Calculated properties

formula & symmetry & system & experiment & method & cell volume per atom [Å³/atom] \\
\hline
InGa4Sb5 & Imm2 & - & - & PET-OMat-S (machine-learned potential) & 31 \\
MgHfIrIn & #216 & - & - & DFT (PBEsol) & 17 \\
GeSn9 & #160 & (0001) plane strained biaxially by +1.5% & - & r2SCAN meta-GGA & 35 \\
W2Ru5Al & #38 & - & - & PET-OMAD-S (machine-learned potential) & 14 \\
AuCu3-type YTl3 & - & - & volume = 25.71 Å³/atom (diffraction) & PET-OMAD-S (machine-learned potential) & 26 \\
Pt8NiPd & P4/m & +0.8% biaxial strain in the (001) plane & - & DFT (PBEsol) & 15 \\
Hf2TiTe3H6 & #8 & - & - & PET-MAD-S 1.6 (machine-learned potential) & 14 \\
Y4AsP2Se & #10 & (001) plane strained biaxially by +1.5% & - & BEEF-vdW & 24 \\
Ga2Al2PSb3 & R3m & - & - & MS-B86bl & 27 \\
Nb2CrMn & #225 & uniaxially strained by +1% along [001] & - & SCAN+rVV10 & 14 \\
SrAu2Sn & #166 & - & - & HSE06 hybrid DFT & 26 \\
InGa3Sb4 & #160 & - & - & DFT (PBEsol) & 30 \\
Sr6SnSiNF & #216 & - & - & SevenNet-0+D3(BJ) (machine-learned potential) & 27 \\
BaCd2P2 & #164 & - & - & r²SCAN-L & 26 \\
Ruddlesden-Popper Ba2ZrO4 & I4/mmm & -1% uniaxial strain along [100] & unstrained Ba2ZrO4 (I4/mmm): volume = 17.16 Å³/atom (diffraction) & WC & 17 \\
Rh4As4SO3 & #8 & - & - & HSE06 hybrid DFT & 14 \\